DFT results

## Pt2 Se6 Sn1, substitutional lead impurity at the tin site (Pb_Sn) in a sheet, 1 of 4 replaced
HSE12s results
calculated largest gap near EF: 1.684 eV
calculated HOMO-LUMO energy gap ΔEHL: 1.684 eV

## C1 Cl1 O2 Pb1 (space group C2/m)
GGA-PBEsol results
calculated largest gap near EF: 2.756 eV
calculated HOMO-LUMO energy gap ΔEHL: 2.756 eV

## thortveitite-type indium digermanate, substitutional chromium impurity at the germanium site (Cr_Ge), 1 of 8 replaced
HSE results
remark: doubtful
calculated largest gap near EF: 2.945 eV
measured: undoped In2Ge2O7 (C2/m): band gap = 4.43 eV

## Ga2MnWO8 (space group Cmmm), neutral O interstitial, 24-atom cell
r2SCAN+rVV10 results
calculated largest gap near EF: 1.364 eV
calculated HOMO-LUMO energy gap ΔEHL: 1.364 eV

## Cs2 H2 S1 Se1 (space group P1), neutral missing hydrogen atom (v_H) (next to 1 S), supercell of 36 atoms
DD-r2SCANH results
remark: doubtful
calculated largest gap near EF: 3.491 eV

## γ-dinickel orthosilicate, substitutional boron impurity at the nickel site (B_Ni), 1 of 8 replaced
HSE results
calculated largest gap near EF: 2.095 eV
calculated HOMO-LUMO energy gap ΔEHL: 1.284 eV
total spin moment ms of the cell: 13 μ_B
maximum local spin moment: 1.746 μ_B

## beta-magnesium molybdate (space group C2/m), substitutional silicon impurity at the magnesium site (Si_Mg) (site 2 of 2), 1 of 4 replaced
r2SCAN+rVV10 results
calculated largest gap near EF: 2.773 eV
calculated HOMO-LUMO energy gap ΔEHL: 0.000 eV
measured: undoped MgMoO4 (C2/m): band gap = 4.97 eV (single crystal, optical absorption edge)

## Al1 Ga3 P2 Sb2 (space group Pm), neutral phosphorus antisite on the antimony site (P_Sb) (next to 4 Ga), supercell of 32 atoms
HSE results
calculated largest gap near EF: 0.685 eV
calculated HOMO-LUMO energy gap ΔEHL: 0.685 eV

## zircon-type yttrium vanadate, substitutional hafnium impurity at the yttrium site (Hf_Y), 1 of 6 replaced
HSE results
calculated largest gap near EF: 4.103 eV
calculated HOMO-LUMO energy gap ΔEHL: 0.000 eV
measured: undoped YVO4 (zircon, I41/amd): band gap = 3.8 eV (single crystal, optical absorption and reflectance)

## anhydrous magnesium oxalate (MgC2O4) (space group P2_1/c), neutral missing oxygen atom (v_O) (2-fold site), supercell of 28 atoms
AM05 results
calculated largest gap near EF: 2.119 eV
calculated HOMO-LUMO energy gap ΔEHL: 1.811 eV

## perovskite gadolinium indate
HSE results
calculated largest gap near EF: 4.217 eV
calculated HOMO-LUMO energy gap ΔEHL: 4.217 eV
maximum local spin moment: 6.926 μ_B

## Cd4 O5 Zn1 (space group R3m)
HSE results
calculated largest gap near EF: 1.117 eV
calculated HOMO-LUMO energy gap ΔEHL: 1.117 eV
measured: Cd0.8Zn0.2O (alloy, Fm-3m): optical gap = 2.52 eV (film, Optical gap)

## Br4 Ca1 Rb2 (space group C2/m)
BEEF-vdW results
calculated largest gap near EF: 4.322 eV
calculated HOMO-LUMO energy gap ΔEHL: 4.322 eV

## KSrBrI2 (space group Cmcm), neutral I vacancy, 30-atom cell
HISS results
calculated largest gap near EF: 3.588 eV
calculated HOMO-LUMO energy gap ΔEHL: 0.753 eV
total spin moment ms of the cell: 1 μ_B
maximum local spin moment: 0.059 μ_B

## Sr3CaF8 (space group I4/mmm), neutral F interstitial, 48-atom cell
sX-LDA results
calculated largest gap near EF: 6.125 eV
calculated HOMO-LUMO energy gap ΔEHL: 2.971 eV
total spin moment ms of the cell: 1 μ_B
maximum local spin moment: 0.840 μ_B

## yttrium orthoscandate (YScO3) (space group Pnma), substitutional iron impurity at the scandium site (Fe_Sc), 12.5% Fe doping
r²SCAN results
remark: doubtful: two programs disagree under PBEsol
calculated largest gap near EF: 1.864 eV
calculated HOMO-LUMO energy gap ΔEHL: 1.864 eV
measured: YScO3 (phase not stated): band gap = 5.8 eV (film, co-sputtered on Ge)

## Ge1 Lu2 O7 Si1 (space group Cm)
HSE results
calculated largest gap near EF: 6.133 eV
calculated HOMO-LUMO energy gap ΔEHL: 6.133 eV

## F5 Fe1 H2 K2 O1 (space group C2/c), substitutional calcium impurity at the potassium site (Ca_K), 1 of 8 replaced
HSE12 results
calculated largest gap near EF: 4.413 eV
calculated HOMO-LUMO energy gap ΔEHL: 0.061 eV
total spin moment ms of the cell: 19 μ_B
maximum local spin moment: 4.295 μ_B

## silver orthoarsenate (Ag3AsO4) (space group R3c), substitutional sulfur impurity at the oxygen site (S_O) (1-fold site), 1 of 16 replaced
HSEsol results
calculated largest gap near EF: 1.473 eV
calculated HOMO-LUMO energy gap ΔEHL: 1.473 eV
measured: undoped Ag3AsO4 (P-43n): band gap = 1.6 eV (powder)

## MgCdZnSe3 (space group P3m1), neutral Mg vacancy, 54-atom cell
DD-r2SCANH results
calculated largest gap near EF: 1.655 eV
total spin moment ms of the cell: 2 μ_B
maximum local spin moment: 0.440 μ_B

## Ga7P3As2Sb2 (space group Cm)
HSE12 results
calculated largest gap near EF: 0.561 eV
calculated HOMO-LUMO energy gap ΔEHL: 0.561 eV

## Co1 Mg1 O3 (space group R-3)
r2SCANh results
calculated largest gap near EF: 1.507 eV
maximum local spin moment: 0.684 μ_B

## B6 C1 Li1 (space group Amm2)
HSE results
calculated largest gap near EF: 2.101 eV
calculated HOMO-LUMO energy gap ΔEHL: 2.101 eV

## chalcopyrite copper aluminium disulphide (space group I-42d)
r2SCAN+rVV10 results
calculated largest gap near EF: 2.255 eV
calculated HOMO-LUMO energy gap ΔEHL: 2.255 eV
measured: band gap = 3.5 eV (chalcopyrite, 298 K)

## pentavanadium octasulfide (V5S8) (space group C2/m), substitutional zirconium impurity at the vanadium site (Zr_V) (site 1 of 3), 1 of 10 replaced
HSE results
remark: doubtful: the cell isn't fully relaxed
calculated largest gap near EF: 0.689 eV
calculated HOMO-LUMO energy gap ΔEHL: 0.689 eV
total spin moment ms of the cell: 17 μ_B
maximum local spin moment: 1.957 μ_B

## InAl4N2P3 (space group R3m), As substituting for P (site 2 of 3), 4.76% As
HSE results
calculated largest gap near EF: 0.488 eV
calculated HOMO-LUMO energy gap ΔEHL: 0.488 eV

## In1 Na2 S4 Tl1 (space group P2/m), neutral missing thallium atom (v_Tl), supercell of 32 atoms
CAM-B3LYP results
remark: doubtful
calculated largest gap near EF: 3.052 eV
calculated HOMO-LUMO energy gap ΔEHL: 3.052 eV

## Y3ScO6 (space group R-3), P substituting for O (site 2 of 2), 1 in 24
HSE results
calculated largest gap near EF: 2.593 eV
calculated HOMO-LUMO energy gap ΔEHL: 1.565 eV
total spin moment ms of the cell: 1 μ_B
maximum local spin moment: 0.521 μ_B

## K2CaCdSb2 (space group P-4m2)
HSE results
calculated largest gap near EF: 1.296 eV
calculated HOMO-LUMO energy gap ΔEHL: 1.296 eV

## Mg1 S5 Te1 Zn5 (space group P3m1), neutral sulfur antisite on the tellurium site (S_Te), supercell of 48 atoms
DD-r2SCANH results
calculated largest gap near EF: 2.173 eV
calculated HOMO-LUMO energy gap ΔEHL: 2.173 eV

## Al3 Ga2 N5 (space group Imm2), substitutional tin impurity at the aluminum site (Sn_Al) (site 2 of 2), 1 of 15 replaced
HSE results
calculated largest gap near EF: 3.829 eV
calculated HOMO-LUMO energy gap ΔEHL: 0.000 eV
measured: Al0.6Ga0.4N (alloy, wurtzite, P63mc): band gap = 4.72 eV (film, 295 K, optical transmission)

## Dion–Jacobson CsBiNb2O7, substitutional fluorine impurity at the oxygen site (F_O) (site 4 of 4), 1 of 28 replaced
HSE results
remark: doubtful: the run may have ended in a false, metastable or unconverged electronic or spin state
calculated largest gap near EF: 3.688 eV
calculated HOMO-LUMO energy gap ΔEHL: 0.000 eV
total spin moment ms of the cell: 0.000 μ_B
maximum local spin moment: 0.000 μ_B